First-principles data

We ran PET-OMAD-S (machine-learned potential) on Mo2HfN3 (space group P-3m1) and found that its K_0 is 318 GPa.
We ran GGA-PBE on vanadium carbide (VC) (space group Fm-3m) (in the unit cell of TaC) and found that its K_0 is 105 GPa.
When Al2CoTa (space group P4/mmm) is calculated with PET-OMat-S (machine-learned potential), the K_0 is 157 GPa.
When FePd (space group R-3m) is calculated with EAM (force field), the K_0 is 172 GPa.
We ran PET-OMat-S (machine-learned potential) on Ti2CoNiSi2 (space group P21/m) and found that its K_0 is 169 GPa.
We ran GGA-PBE on PdPtSi (space group F-43m) and found that its K_0 is 184 GPa.
We ran PET-OMat-S+D3(BJ) (machine-learned potential) on Ga3InP4 (space group P-4m2) (in the unit cell of InGa3As4) and found that its K_0 is 41 GPa.
We ran r²SCAN on GaIn2N3 (space group P3m1) and found that its K_0 is 152 GPa.
We ran r2SCAN+rVV10 on Ga3InSe3S (space group P3m1) and found that its K_0 is 31 GPa.
When Zn2Cd3S3Se2 (space group Cm) is calculated with PET-MAD-S 1.6 (machine-learned potential), the K_0 is 60 GPa.
We ran GGA-PBEsol on cadmium oxide (CdO) (space group P4_2/mnm) and found that its K_0 is 91 GPa. Measurements on CdO (halite, Fm-3m) find a bulk modulus of 148 GPa (static compression).
We ran MACE-MPA-0 (machine-learned potential) on lutetium niobate (LuNbO4) (space group P2_1) and found that its K_0 is 179 GPa.
When Cd3Zn2S4Te (space group I-4m2) is calculated with PET-OMat-S (machine-learned potential), the K_0 is 53 GPa.
We ran LDA on tin monosulfide (SnS) (space group P6_3/mmc) and found that its K_0 is 57 GPa. In experiments on SnS (Pnma), the bulk modulus is 36.6 GPa (synchrotron powder XRD under pressure).
We ran GGA-PBE on CoAl (space group Pm-3m) (on the lattice of IrAl) and found that its K_0 is 85 GPa. As measured, unstrained CoAl (Pm-3m) has a bulk modulus of 162 GPa.
When Ni9PdFe2 (space group Cmmm) is calculated with MACE-MPA-0 (machine-learned potential), the K_0 is 202 GPa.
When Pt3ScAgO8 (space group R3m) is calculated with MACE-MPA-0+D3(BJ) (machine-learned potential), the K_0 is 145 GPa.
We ran r²SCAN on GaOsBa2O6 (space group Fm-3m) (remark: not the ground state) and found that its K_0 is 173 GPa.
When SrGe6N8 (space group Imm2) is calculated with MACE-MPA-0 (machine-learned potential), the K_0 is 82 GPa.
We ran MACE-MPA-0 (machine-learned potential) on YSc2N3 (space group P-3m1) and found that its K_0 is 187 GPa.
We ran PET-MAD-S 1.6 (machine-learned potential) on B1 indium nitride and found that its K_0 is 187 GPa. Experiment gives it a bulk modulus of 170 GPa (rocksalt).
We ran MACE-MPA-0 (machine-learned potential) on BaSrZr2O6 (space group Fm-3m) and found that its K_0 is 153 GPa.
When AlB3N2P2 (space group R3m) is calculated with MACE-MPA-0 (machine-learned potential), the K_0 is 178 GPa.
When Zn4MgS4Se (space group R3m) is calculated with MACE-MPA-0 (machine-learned potential), the K_0 is 64 GPa.